Within PBEsol, lead zirconate titanate 50/50 (Pb2ZrTiO6) (#107) (+1.6% strain applied along the [001] axis) is found to have a unit-cell parameter a of 5.647 angstrom, a lattice parameter c of 8.429 angstrom, a volumetric mass density of 8.026 g cm⁻³, a mean distance to the closest neighbouring atom of 2.044 angstrom, a minimum first-shell coordination distance d_min of Pb of 2.535 angstrom and a longest Pb–X distance (X = first-shell neighbor) of 2.870 angstrom.
Within HSE06@PBE, GeSi3 (Cm) (-0.75% uniaxial strain along [100]) is found to have a calculated Eg (direct) of 1.216 eV.
magnesium copper oxide (Mg3CuO4) (#12) was studied in MACE-MPA-0 (machine-learned potential), where its wavenumber of the lowest-lying optical phonon at the Brillouin zone centre (negative if imaginary) equals 134.3 cm-1.
Within PBEsol, BaZnF2Cl2 (R-3m) is found to have a V/N of 23.0 Å³/atom.
Within PET-MAD-S 1.6 (machine-learned potential), YAl4BN6 (P3m1) is found to have a formation energy per atom of -1.27 eV per atom.
Within RPBE, magnesium germanium nitride (MgGeN2) (#14) (-1% isotropic strain within the (010) plane) is found to have a hole eff. mass (directional harmonic avg.) of 0.875 m_e, a strain energy of 1.608 meV/atom and a half-trace of the in-plane stress tensor (compression negative) of -1.868 GPa.
Sn6O (P-31m) was studied in CHGNet 0.3.0 (machine-learned potential), where its wavenumber of the lowest-lying optical phonon at the Brillouin zone centre (negative if imaginary) equals -223.6 cm-1.
Within HSE03, gallium aluminum nitride (GaAlN2) (#123) is found to have a calculated Eg (direct) of 3.376 eV.
Within PBE, Ge3Si3N8 (#44) is found to have a V/N of 9.3 Å³/atom.
potassium platinum iron fluoride (KPtFeF5) (#74) was studied in PBE+U, where its total magnetic moment per atom equals 0.00 μB/atom.
Within LDA, wurtzite boron nitride is found to have a wavenumber of the lowest-lying optical phonon at the Brillouin zone centre (negative if imaginary) of 476.4 cm-1, a mean clamped-ion dielectric constant of 4.578, a directionally averaged long-wavelength refractive index of 2.140 and a Δn (ne − no) of 0.035. Experiment gives BN (4-coordinated) a refractive index of 2.117 (at 589 nm). Experiment gives BN (F-43m) an electronic permittivity of 4.5. Experiment gives BN (hexagonal layered (hBN), P63/mmc) a size of the birefringence of 0.9 (single crystal, at 250 nm, optically negative, imaging spectroscopic ellipsometry).
Fe4Mn intermetallic (#69) was studied in PBEsol, where its total magnetic moment per atom equals 1.86 μB/atom.
InMnF4 (P-43m) was studied in MACE-MPA-0 (machine-learned potential) (remark: not the ground state), where its V/N equals 19.0 Å³/atom.
Within r²SCAN, NaI (Fm-3m) is found to have a calculated Eg (direct) of 4.477 eV. Experimentally, it has a band gap of 5.8 eV.
scandium indium gallium nitride (Sc2InGa3N6) (#157) was studied in PET-OMat-S (machine-learned potential), where its wavenumber of the lowest-lying optical phonon at the Brillouin zone centre (negative if imaginary) equals 117.4 cm-1.
Within MACE-MPA-0 (machine-learned potential), palmierite-type Ba3Nb2O8 (#166) (+4.5% uniaxial deformation along [1-100], cell otherwise fixed) is found to have a strain energy of 7.628 meV/atom and a uniaxial normal stress (compression negative) of 2.530 GPa.
lithium fluoride (LiF2) (#64) was studied in rVV10, where its electronic DOS in a window of about ±0.4 eV centered on the Fermi energy equals 0.185 states/eV per atom and its highest zone-center phonon frequency of the computed cell equals 470.5 cm-1.
Within PBEsol, Si5Ge3 (P-43m) (at 2 GPa) (remark: without LO-TO splitting) is found to have a highest Γ-point phonon frequency of 479 cm-1.
Within MACE-MPA-0 (machine-learned potential), TiMo3Al2C2 (P3m1) (+2% uniaxial strain along [0001]) is found to have a V/N of 13.4 Å³/atom.
Within HSE06, a sheet of ScTeI (remark: doubtful) is found to have an E_vac − E_VBM of 6.22 eV.
Within PBE+D3(BJ), ZrPt3Se5Te3 (P3m1) (+2% biaxial strain in the (0001) plane) is found to have a V/N of 23.2 Å³/atom.
zinc metasilicate (ZnSiO3) (#44) (-3% strain applied along the [010] axis) was studied in rigid-ion Morse (force field), where its V/N equals 9.0 Å³/atom. When unstrained ZnSiO3 (C2/c) is measured, the volume is 11.05 Å³/atom (diffraction).
KBr (Pm-3m) was studied in LDA, where its calculated Eg (direct) equals 4.343 eV. Measurements on KBr (Fm-3m) find a band gap of 7.4 eV.
Within rVV10, cubic perovskite CaHfO3 (Pm-3m) (at 8 GPa) is found to have a calculated Eg (direct) of 4.035 eV.